Simulation summary

* orthorhombic In2AlAs3 (space group Cmc21): PBE cell volume per atom 27.4 A^3/atom
* monoclinic Au4As5P (space group Cm): PBEsol cell volume per atom 21.4 A^3/atom
* tetragonal Ga3NSb2 (space group I-4m2): MACE-MPA-0 (machine-learned potential) (remark: doubtful: it relaxed to a cell whose proportions differ from the given one's by over 8%) cell volume per atom 22.2 A^3/atom
* trigonal BaAg2S2 (space group P-3m1): PBEsol cell volume per atom 23.0 A^3/atom [experimental value: volume 23.97 Å³/atom (diffraction)]
* rhombohedral Li7Au2N3 (space group R-3m): PBE cell volume per atom 11.8 A^3/atom
* AlB2P2As (space group P3m1): PBE cell volume per atom 15.4 A^3/atom
* tetragonal ZrVTe8 (space group P422): PBE cell volume per atom 30.7 A^3/atom
* monoclinic In3Al2GaSb6 (space group C2): PBEsol cell volume per atom 31.7 A^3/atom
* rhombohedral ScGaAl2O6 (space group R3): LDA cell volume per atom 9.3 A^3/atom
* orthorhombic CoNi4Al5 (space group Cmmm): MACE-MPA-0 (machine-learned potential) cell volume per atom 11.9 A^3/atom
* ScInO3 (space group R32): SevenNet-l3i5 (machine-learned potential) cell volume per atom 12.6 A^3/atom
* MnFe2Co2Ni7 (space group P2/m): MEAM (force field) cell volume per atom 11.3 A^3/atom